DFT (r2SCAN) run on cubic HgPd3Sn8 in Pm-3m, No. 221 finished: bulk elastic modulus = 74 GPa
hybrid DFT (HSE06) run on monoclinic Ag2Br6Pd in C2, No. 5 finished: calculated smallest direct band-gap energy Eg,dir = 0.82 eV
DFT (r2SCAN) run on orthorhombic FeNi2Pt2Th in Pmma, No. 51 finished: magnetic moment = 0.61 Bohr magnetons per atom
DFT (PBE) run on AgAuF6 in P42/mcm finished: volume = 14.4 Å3/atom
DFT (r2SCAN) run on tetragonal silica (SiO2) in I-42d, No. 122 finished: volume = 14.9 Å3/atom [measured: SiO2 (P3221): volume = 12.54 Å³/atom (diffraction)]
hybrid DFT (HSE06) run on tetragonal CdF4Hg in I4_1/amd, No. 141 finished: E_form = -1.90 eV per atom
DFT (r2SCAN) run on tetragonal B3ReRu2 in I4_1md, No. 109 finished: shear modulus G = 203 GPa, elastic modulus = 507 GPa
DFT (PBE) run on hexagonal Co2Sc in P6_3/mmc, No. 194 finished: volume = 13.6 Å3/atom [measured: Co2Sc (Fd-3m): volume = 13.63 Å³/atom (diffraction)]
r²SCAN+rVV10 run on orthorhombic As2ClCo4K2 in Cmmm, No. 65 (remark: the magnetic order is undecided) finished: highest magnetic moment on any atom = 1.75 μ_B, Js = 0.39 T, absolute spin polarisation at the Fermi level = 22 %, energy by which FM order is favored over the best competing order = 0.0 meV per magnetic atom
r²SCAN+U run on MgFe2TiO6 in R3 finished: E_form = -2.45 eV per atom
DFT (r2SCAN) run on LuAg4 in I4/m finished: calculated energy gap = 0.00 eV
DFT (PBE) run on K2HgF6 in Fm-3m finished: highest magnetic moment on any atom = 0.52 μ_B, Js = 0.00 T, energy by which FM order is favored over the best competing order = -14 meV per magnetic atom
DFT (r2SCAN) run on tetragonal CrS3Sr2 in P4/nmm, No. 129 finished: E_form = -1.85 eV per atom
hybrid DFT (HSE06) run on monoclinic sodium lutetium tungstate (NaLuW2O8) in C2/c, No. 15 finished: magnetic moment = 0.00 Bohr magnetons per atom
r²SCAN+U run on SrFe2O4 in R-3m finished: volume = 13.3 Å3/atom [measured: SrFe2O4 (P21/c): volume = 14.32 Å³/atom (diffraction)]
r²SCAN+rVV10 run on tellurantimony (antimony telluride) finished: calculated energy gap = 0.29 eV [measured: band gap = 0.3 eV (tetradymite, 298 K)]